Calculated properties

Formula & Symmetry & System & Method & Remark & Result & experimental value \\
\hline
ordered Ge₀.₁₂₅Si₀.₈₇₅ & R3 & neutral germanium-on-silicon antisite defect (site 2 of 3), supercell size: 32 atoms & GFN1-xTB (tight binding) & - & DOS within ~0.4 eV of E_F 0.238 states/eV per atom & - \\
K2NaGaAs2 & C2/c & Hg substituting for Ga, 1 in 4 & r2SCAN & doubtful & calculated maximum gap around the Fermi energy 1.171 eV & - \\
polar orthorhombic ZrO₂ & - & niobium on the zirconium site, on 1 of 8 sublattice sites & LDA & doubtful: it includes the strain energy of another functional's geometry & ΔE_sub 3.37 eV & - \\
TiIrSi2 & P21/m & (010) surface, 8.0 Å film & PBEsol & - & DOS within ~0.2 eV of E_F 0.625 states/eV per atom & - \\
Ga₃AlN₂P₂ & P3m1 & carbon on the nitrogen site (next to 3 Al and 1 Ga), on 1 of 8 sublattice sites & PBE & doubtful: it includes the strain energy of another functional's geometry & ΔE_sub 1.60 eV & - \\
ordered Li₂S₀.₅Se₀.₅ & R-3m & - & PBE & - & calculated bandgap energy 3.01 eV & - \\
B3 ZnO & - & yttrium on the zinc site, on 1 of 16 sublattice sites & RPBE & - & calculated maximum gap around the Fermi energy 0.884 eV; calculated energy gap between occupied and unoccupied states 0.000 eV & undoped ZnO (zinc blende, F-43m): band gap 3.27 eV \\
TiO & P-62m & - & PBEsol & - & V/N 10.1 Å^3/atom & TiO (Fm-3m): volume 9.11 Å³/atom (diffraction) \\
Ba2ZrTiO6 & Cm & neutral O vacancy (next to 1 Ti), 30-atom cell & PBE+U & - & total spin moment m_s of the cell 1.983 μB; max. atomic spin moment m_s 0.479 μB & - \\
ordered Si₀.₅Sn₀.₅ & R3m & - & PBEsol & doubtful & DOS within ~0.4 eV of E_F 0.129 states/eV per atom & - \\
MgCdSSe & P3m1 & (11-20) slab, 12.5 Å thick film & MS2 & - & ionization potential 6.04 eV & - \\
LuRu₂Si₂ & I4/mmm & - & PBEsol & - & DOS within ~0.4 eV of E_F 0.482 states/eV per atom & - \\
WMoSe3Te & Pmc21 & sheet, 1 layer & PBE+D3(BJ) & - & ΔE_f -0.38 eV/atom & - \\
Ru₂Sb₂TeS & P2₁ & - & PBE & - & elastic-constant Debye temperature T_D 366.2 K & - \\
Mn₃ZnCo₂Ga₂N₂ & Fmmm & - & PET-OMat-S (machine-learned potential) & - & bulk modulus B 117 GPa & - \\
rock-salt PbSe & - & (001) slab, 9.3 Å thick film & optB88-vdW & - & ionization potential 4.74 eV & - \\
NbMoS₄ & Cm & two-dimensional (2D) nanosheet, 1 monolayer & PBE+D3(BJ) & - & ΔE_f -0.98 eV/atom & - \\
TiTaAl₂ & C2/m & neutral missing titanium atom (next to 8 Al, 2 Ta and 2 Ti), 36-atom cell, μ_i = μ_i(pure element) & LDA & - & defect formation energy 2.30 eV & - \\
Cd₂Mg₂S₃Te & Pm & - & r2SCAN & - & V/N 26.4 Å^3/atom & - \\
SrCu₂Ge₂ & I4/mmm & neutral missing germanium atom, 25-atom cell, μ_i = μ_i(pure element) & PET-OMAD-S (machine-learned potential) & - & defect formation energy 2.00 eV & - \\
TiTaNbC₃ & I4mm & - & SevenNet-0 (machine-learned potential) & - & V/N 11.0 Å^3/atom & - \\
Ge₂Sb₂Te₅ & Cm & (010) slab, 12.2 Å thick film & r2SCAN+rVV10 & - & ionization potential 4.71 eV & - \\
θ-Al₂O₃ & - & - & PET-MAD-S 1.6 (machine-learned potential) & - & V/N 9.4 Å^3/atom & volume 9.37 Å³/atom (diffraction) \\
Pb₃ZrTi₂O₉ & P4mm & neutral missing lead atom (site 3 of 3), supercell size: 30 atoms & PBE+U & doubtful: the moment doesn't fit the electron count, so bands are partly filled on this k-mesh & total spin moment m_s of the cell 0.955 μB; max. atomic spin moment m_s 0.110 μB & - \\